First-principles data

When K₂N₆NiO₁₂Sr (Fm3̄) (at 4.5 GPa) is calculated with DFT (r2SCAN), the unit-cell edge length a is 10.13 angstrom, the theoretical density is 3.201 g/cm3, the ⟨dNN⟩ is 1.503 angstrom, the minimum distance from K to its nearest neighbors is 2.924 angstrom, the distance from K to its farthest first-shell neighbor is 2.924 angstrom and the relative change in volume ΔV/V0 is -8.414 %. In the lab, K2N6NiO12Sr (J2_1 or related cubic structure, Fm-3) at ambient pressure shows a = 10.51 Å.
When AsGa₄PSb₂ (Cm) (-0.8% biaxial strain in the (001) plane) is calculated with DFT (PBEsol), the unit-cell edge length a is 13.53 angstrom, the lattice parameter b is 4.094 angstrom, the unit-cell parameter c is 7.177 angstrom, the theoretical density is 5.328 g/cm3, the ⟨dNN⟩ is 2.453 angstrom and the minimum distance from As to its nearest neighbors is 2.450 angstrom.
When Sb₃Y₅ (P6₃/mcm) is calculated with DFT (PBEsol), the unit-cell edge length a is 8.878 angstrom, the unit-cell parameter c is 6.234 angstrom, the theoretical density is 6.321 g/cm3, the ⟨dNN⟩ is 3.050 angstrom, the minimum distance from Y to its nearest neighbors is 3.028 angstrom and the distance from Y to its farthest first-shell neighbor is 3.815 angstrom. Measurements on it find a = 8.889, c = 6.326 Å (powder X-ray diffraction).
When O₆Pb₂SnZr (R3m) is calculated with DFT (PBE), the unit-cell edge length a is 5.888 angstrom, the unit-cell parameter c is 14.67 angstrom, the theoretical density is 8.144 g/cm3 and the ⟨dNN⟩ is 2.141 angstrom.
We ran DFT (PBEsol) on GaIn₂O₆Sc (R3) (-0.75% biaxial strain in the (0001) plane) and found that its unit-cell edge length a is 5.307 angstrom, its unit-cell parameter c is 14.28 angstrom, its theoretical density is 6.298 g/cm3, its ⟨dNN⟩ is 2.037 angstrom, its minimum distance from Sc to its nearest neighbors is 2.070 angstrom and its distance from Sc to its farthest first-shell neighbor is 2.175 angstrom.
When Cl₆K₂Te (Fm3̄m) (at 1 GPa) is calculated with DFT (PBEsol), the unit-cell edge length a is 9.866 angstrom, the theoretical density is 2.894 g/cm3, the ⟨dNN⟩ is 2.733 angstrom and the average nearest-neighbor distance at the 12-coordinate K site is 3.489 angstrom. Experiment gives Cl6K2Te (K2PtCl6 type (J1_1), Fm-3m) at ambient pressure a = 10.16 Å. Experiment gives Cl6K2Te (phase not stated) at ambient pressure a density of 2.645 g/cm³.
We ran DFT (PBEsol) on Al₆CuRu (P6̄m2) (at 2.5 GPa) and found that its unit-cell edge length a is 4.247 angstrom, its unit-cell parameter c is 7.620 angstrom, its theoretical density is 4.555 g/cm3, its ⟨dNN⟩ is 2.474 angstrom and its average nearest-neighbor distance at the 5-coordinate Ru site is 2.464 angstrom.
When As₁₂Mn₂V (C2/c) is calculated with DFT (PBE), the unit-cell edge length a is 17.13 angstrom, the lattice parameter b is 6.183 angstrom, the unit-cell parameter c is 11.32 angstrom and the conventional unit-cell parameter β is 114.9 degrees.
When SrCaNi5Zn5 (Cmm2) (+1.5% uniaxial strain along [100]) is calculated with DFT (PBE), the unit-cell edge length a is 5.399 angstrom, the lattice parameter b is 9.044 angstrom, the unit-cell parameter c is 7.930 angstrom, the theoretical density is 6.415 g/cm3, the ⟨dNN⟩ is 2.577 angstrom and the minimum distance from Zn to its nearest neighbors is 2.464 angstrom.
When In4PAs3 (P-4m2) is calculated with DFT (PBEsol), the unit-cell edge length a is 4.260 angstrom, the unit-cell parameter c is 12.05 angstrom, the theoretical density is 5.428 g/cm3 and the ⟨dNN⟩ is 2.602 angstrom.
We ran DFT (r2SCAN) on HgIn (R-3m) (+1.2% biaxial strain in the (0001) plane) (remark: doubtful: the k-mesh, or the interpolation on it, may be too coarse) and found that its unit-cell edge length a is 3.732 angstrom, its unit-cell parameter c is 12.90 angstrom, its theoretical density is 10.09 g/cm3, its ⟨dNN⟩ is 3.044 angstrom, its minimum distance from Hg to its nearest neighbors is 3.044 angstrom and its distance from Hg to its farthest first-shell neighbor is 3.044 angstrom. Experimentally, unstrained HgIn (R-3m) has a = 3.572, c = 13.168 Å (diffraction).
We ran DFT (PBE) on Ca₂GeHg₃ (R3̄m) and found that its unit-cell edge length a is 5.888 angstrom, its unit-cell parameter c is 15.15 angstrom, its theoretical density is 8.264 g/cm3, its ⟨dNN⟩ is 3.131 angstrom, its minimum distance from Ge to its nearest neighbors is 3.044 angstrom and its distance from Ge to its farthest first-shell neighbor is 3.044 angstrom.
We ran DFT (PBE) on ZrAl3-type MnPd₃ (spins alternating (001) planes) and found that its unit-cell edge length a is 3.916 angstrom, its unit-cell parameter c is 15.73 angstrom, its theoretical density is 10.30 g/cm3 and its ⟨dNN⟩ is 2.769 angstrom. Experimentally, MnPd3 (long-period Cu3Au-type superlattice, I4/mmm) has a = 3.87 Å (powder, neutron diffraction).
When RbKRe4As4 (C2/m) (+0.5% biaxial strain in the (010) plane) is calculated with DFT-LDA, the unit-cell edge length a is 15.17 angstrom, the lattice parameter b is 3.940 angstrom, the unit-cell parameter c is 7.325 angstrom, the theoretical density is 9.069 g/cm3, the ⟨dNN⟩ is 2.658 angstrom and the minimum distance from Re to its nearest neighbors is 2.473 angstrom.
When As₄BGa₂In (P3m1) is calculated with DFT (PBE), the unit-cell edge length a is 3.965 angstrom, the unit-cell parameter c is 13.29 angstrom, the theoretical density is 5.182 g/cm3 and the ⟨dNN⟩ is 2.374 angstrom.
We ran PBE+D3(BJ) on 1T-HfSe₂ (P3̄m1) (+3% biaxial strain in the (0001) plane) and found that its unit-cell edge length a is 3.825 angstrom, its unit-cell parameter c is 6.005 angstrom, its theoretical density is 7.344 g/cm3, its ⟨dNN⟩ is 2.690 angstrom, its minimum distance from Hf to its nearest neighbors is 2.690 angstrom and its distance from Hf to its farthest first-shell neighbor is 2.690 angstrom. Experiment gives unstrained HfSe2 (P-3m1) a density of 7.46 g/cm³. Experiment gives unstrained HfSe2 (hexagonal, P-3m1) a = 3.745, c = 6.16 Å.